LC-ωPBE predicts that CsAlMo2O8 (P-3m1) has a volume of 18 Å³/atom. Experiment gives it a volume of 17.87 Å³/atom (diffraction).